SiGeN2O [P21] was studied in HSE06@PBE, where its calculated E_gap equals 5.45 eV.
Cu1 Ge1 H12 N2 O6 [P-1] (on the lattice of H12CuSnN2O6) was studied in HSE06, where its calculated E_gap equals 3.97 eV.
Within WC, wurtzite GaN [P63mc] is found to have a calculated E_gap of 1.87 eV. As measured, GaN (P63mc) has a band gap of 3.4 eV (bulk).
Within PBE0@PBE, LiHTa2O6 [R3] (at 10 GPa) is found to have a calculated E_gap of 5.87 eV.
Within TPSS, Ge2 O6 Sc1 Ta1 [Amm2] is found to have a calculated E_gap of 3.02 eV.
Within PBEsol, Al2 As3 Ga2 Sb1 [Fmm2] (at 4 GPa) is found to have a calculated E_gap of 0.69 eV.
Al2 In1 N4 Y1 [P-42m] was studied in r2SCAN+rVV10, where its calculated E_gap equals 1.76 eV.
VSe2 (vanadium diselenide) [P-3m1] was studied in HSE06 (remark: not the ground state), where its calculated E_gap equals 0.00 eV.
Ge1 Si1 [P3m1] was studied in PBE0@PBE, where its calculated E_gap equals 1.60 eV. In experiments on Si0.5Ge0.5 (alloy, amorphous), the optical gap is 1.45 eV (film, hydrogenated a-Si,Ge:H, about 50 at.% Ge, glow discharge, Tauc plot).
Within HSEsol, As1 Eu1 I1 Sr1 [R3m] is found to have a calculated E_gap of 0.96 eV.
Within HSE06, Ca3 F8 Zn1 [Cmmm] is found to have a calculated E_gap of 7.97 eV.
A sheet of MgCuCl4 was studied in PBE, where its calculated E_gap equals 0.00 eV.
Hf1 S4 Sn1 [Pc] was studied in HSE06, where its calculated E_gap equals 1.01 eV.
SnGe11 [P3m1] was studied in PBE, where its calculated E_gap equals 0.00 eV.
Within rSCAN, VSe [Cmcm] is found to have a calculated E_gap of 0.98 eV.
Within LDA, PbSnO3 [P4mm] is found to have a calculated E_gap of 1.14 eV. Experiment gives PbSnO3 (Fd-3m) a band gap of 2.8 eV (powder, UV-vis diffuse reflectance).